Computed values

When CuVO2S (space group P4/mmm) is calculated with MACE-MPA-0 (machine-learned potential), the average volume per atom is 14.0 Å³ per atom.

We ran PBE on Zr4ZnGeC2 (space group P-6m2, no. 187) and found that its average volume per atom is 16.9 Å³ per atom.

We ran MACE-MPA-0 (machine-learned potential) on BeCuO2 (space group I-42d, no. 122) and found that its average volume per atom is 9.0 Å³ per atom.

When HfSnO4 (space group P-421m) is calculated with PBE, the average volume per atom is 12.7 Å³ per atom.

When tetragonal SrSnO3 (space group I4/mcm) is calculated with PET-OMat-S (machine-learned potential), the average volume per atom is 13.8 Å³ per atom. When SrSnO3 (Pnma) is measured, the volume is 13.13 Å³/atom (diffraction).

We ran PBE on B1 CaS (-0.75% (001) biaxial strain) and found that its average volume per atom is 23.0 Å³ per atom. In the lab, unstrained CaS (Fm-3m) shows a volume of 23.03 Å³/atom (diffraction).

We ran MACE-MPA-0 (machine-learned potential) on SiGe7 (space group P-43m, no. 215) and found that its average volume per atom is 22.9 Å³ per atom.

We ran PET-OMat-S (machine-learned potential) on Hf3Si3N8 (space group Pm, no. 6) and found that its average volume per atom is 13.5 Å³ per atom.

When open-framework Si (Si24) (uniaxial [010] strain of -3.6%) is calculated with SCC-DFTB (tight binding), the average volume per atom is 21.6 Å³ per atom. Experimentally, unstrained Si (Fd-3m) has a volume of 20.02 Å³/atom (300 K, diffraction).

When rhombohedral Ba2BiTaO6 (+0.8% (0001) biaxial strain) is calculated with PBEsol, the average volume per atom is 15.7 Å³ per atom.

When 1T-TiSe2 (space group P-3m1) is calculated with PBE+D3(BJ), the average volume per atom is 20.5 Å³ per atom. Experimentally, it has a volume of 21.60 Å³/atom (diffraction).

We ran PBE+D3(BJ) on Ga4TeSeS2 (space group P3m1, no. 156) (-2% (0001) biaxial strain) and found that its average volume per atom is 23.7 Å³ per atom.